PbCdSeTe (R3m), +3% uniaxial strain along [11-20], other dimensions held; HSE; theoretical bandgap: 0.56 eV
W2MoTe6, freestanding sheet; GGA-PBEsol; theoretical bandgap: 1.18 eV
Y2Ge2O5 (P-3m1, trigonal); rev-vdW-DF2; theoretical bandgap: 0.73 eV
ZrGeO4 (Cmmm); r²SCAN; theoretical bandgap: 1.93 eV
TiVSi4 (Amm2), +1.5% uniaxial strain along [001]; GGA-PBEsol; theoretical bandgap: 0.00 eV
In6PNAs2Sb2 (Cm, monoclinic), +2.4% shear strain between [100] and [010]; r²SCAN; theoretical bandgap: 0.00 eV
Tl2TeI6 (Fm-3m, cubic); MS2; theoretical bandgap: 1.34 eV; vs experimental value: Tl2TeI6 (P21/c): optical gap 1.47 eV (optical)
Al4PAs3 (P-43m, cubic), +2% uniaxial strain along [001], other dimensions held; GW (G₀W₀@PBE); theoretical bandgap: 1.85 eV
LiNbO3-type TaLiO3, +1.5% uniaxial strain along [11-20]; GGA-PBEsol; theoretical bandgap: 3.68 eV; vs experimental value: unstrained TaLiO3 (R3c): band gap 4.7 eV
Ga2B3P5 (Imm2, orthorhombic); HSE06@PBE; theoretical bandgap: 1.09 eV
vacancy-ordered double perovskite SnCs2Cl6 (Fm-3m, cubic); HSE06@PBE; theoretical bandgap: 3.99 eV; vs experimental value: optical gap 3.97 eV (cubic vacancy-ordered double perovskite, powder, UV-visible reflectance/absorption)
GeSnSSe (R3m, rhombohedral); HSEsol; theoretical bandgap: 0.31 eV
Sn3GeS2Se6 (P-3m1, trigonal); HSE; theoretical bandgap: 0.67 eV
Zn3Cd4BeTe8 (Pm, monoclinic), +2% biaxial strain in the (100) plane; PBE0@PBE; theoretical bandgap: 2.50 eV
anatase TiO2 (I41/amd), +1% uniaxial strain along [110], other dimensions held; GW (G₀W₀@PBEsol); theoretical bandgap: 3.57 eV; vs experimental value: unstrained TiO2 (anatase, I41/amd): band gap 3.2 eV
Zn2CdTe3 (P3m1, trigonal), at 2 GPa; HSE06@PBE; theoretical bandgap: 1.60 eV